First-principles data

G0W0 from r2SCAN, before the exciton gives Al11O15N (P1) a theoretical G₀W₀ quasiparticle gap (excitonic effects neglected) of 7.43 eV.

DFT (r2SCAN) gives wolframite-type scandium niobate (P2/c) an elastic shear modulus of 69 GPa and a Young's modulus (Y) of 184 GPa.

AFQMC on the volume (with the RPA's size correction) predicts that zircon-type NbBO4 has an auxiliary-field QMC bulk modulus B of 279.3 GPa, an AFQMC equilibrium volume of 8.79 Å³/atom and an auxiliary-field quantum Monte Carlo correction to the volume of -1.0 %. Experiment gives NbBO4 (I41/amd) a volume of 8.81 Å³/atom (diffraction).

DFT (r2SCAN) gives Hf5CoSn3 (P63/mcm) a formation energy per atom of -0.41 eV atom⁻¹.

DFT (r2SCAN) gives sodium cuprate(III) (C2/m) a theoretical band gap of 0.83 eV.

DFT (r2SCAN) predicts that Rh6CuGa5 (Cmmm) has an atomic volume of 13.3 Å³/atom.

r2SCAN+rVV10 gives YInTe3 (Cmc21) an atomic volume of 36.0 Å³/atom.

DFT (r2SCAN) gives the (0 0 1) AgHg2GaSe4 surface (I-42m) an E_vac − E_VBM of 5.47 eV.

DFT (r2SCAN) predicts that Ni2In-type MnNiGa has a formation energy per atom of -0.36 eV atom⁻¹.

DFT (r2SCAN) gives Y2P4O13 (C2221) an elastic shear modulus of 36 GPa and a Young's modulus (Y) of 94 GPa.

DFT (r2SCAN) gives TbMn2Ge2 (I4/mmm) a formation energy per atom of -0.60 eV atom⁻¹.

DFT (r2SCAN) predicts that La3Mn2S6Cl (P21) has a theoretical band gap of 1.81 eV.

G0W0 from HSE06 gives R-phase bismuth ferrite a minimum spin-conserving direct band gap (HSE06+G0W0) of 3.99 eV, a CBM spin splitting ΔE_CBM (G₀W₀/HSE06) of 0.00 eV, a HSE06+G0W0 band gap of 3.88 eV and an energy separation between spin-up and spin-down valence band maxima from one-shot GW on HSE06 of 0.00 eV.

DFT (r2SCAN) gives the (1 1 2) Mn2CoPb surface (Imm2) a surface energy γ of 0.71 J/m2.

r2SCAN+rVV10 gives the (10-17) Sc2GeSe surface (R-3m) a vacuum work function of 4.34 eV.

r2SCAN with spin-orbit coupling in second variation predicts that Ti3V2Ge3 (P63/mcm) has a r2SCAN orbital moment on the atom with the largest magnetic moment of -0.016 μB.

DFT (r2SCAN) predicts that CaB2C6 (Fmm2) has a bulk modulus B0 of 139 GPa.

DFT (r2SCAN) gives multilayer Ti3C2 MXene a formation energy per atom of -0.81 eV atom⁻¹.

r2SCAN+rVV10 predicts that NaHoCl4 (P2/c) (remark: 4f moments left out) has a net spin moment of 0.00 μB/atom.

DFT (r2SCAN) predicts that the (2 3 0) Mg2InSbN4 surface (Pmn21) has a surface energy γ of 1.43 J/m2.

r2SCAN+rVV10 predicts that the (11-20) surface of NaAgCdS2 (P3m1) has a surface energy γ of 0.52 J/m2.

G0W0 from HSE06 with spin-orbit coupling gives CsLi2Bi (Pmmn) a signed inversion gap at the G0W0 level (negative when bands are inverted) of 1.14 eV and a G0W0 class margin of 1.14 eV.

DFT (r2SCAN) gives Zr2Co17 (R-3m) a site magnetic moment (max.) of 1.92 μB, a spontaneous magnetization of 1.40 T, an absolute value of the spin polarization at EF of 52 % and a min(E_non-FM) − EFM of 182 meV per magnetic atom.

DFT (r2SCAN) gives TaCo4Al3 (I4/mmm) a bulk modulus B0 of 197 GPa.

DFT (r2SCAN) gives CoTi4S8 (C2/m) a density of 3.67 g/cm^3, a ΔE vs. competing phases of -5 meV/atom, a cohesive energy (E_coh) of 5.05 eV atom⁻¹ and a density of states at the Fermi energy of 0.30 per eV per atom.

the relaxation of a second structure type (r2SCAN) predicts that villiaumite (sodium fluoride) has a DFT bandgap difference (zinc blende minus original structure) of -1.02 eV and a volume difference of the zinc-blende polymorph relative to the original structure of 33.8 %.

diffusion Monte Carlo on cohesion (with LDA's fixed nodes, against r2SCAN) gives TeSeO4 (Ima2) a cohesive energy correction ΔE_coh from diffusion quantum Monte Carlo of -0.16 eV atom⁻¹.

DFT (r2SCAN) gives the (1 1 2) La2Ni4AlSi3 surface (P-4m2) (without spin polarization) a surface energy γ of 1.36 J/m2.

DFT (r2SCAN) gives LiBH3 (C2/m) an atomic volume of 7.2 Å³/atom.

hybrid DFT (HSE06) predicts that cubic antiperovskite Ca3SbN has a theoretical smallest direct gap of 1.10 eV and a theoretical energy gap including spin-orbit interaction of 0.97 eV.

DFT (r2SCAN) gives Ti3MoRh (Cmcm) a formation energy per atom of -0.45 eV atom⁻¹.

AFQMC on cohesion (against r2SCAN) predicts that BaSO4 (I41/amd) has an auxiliary-field quantum Monte Carlo correction to the cohesive energy of -0.06 eV atom⁻¹.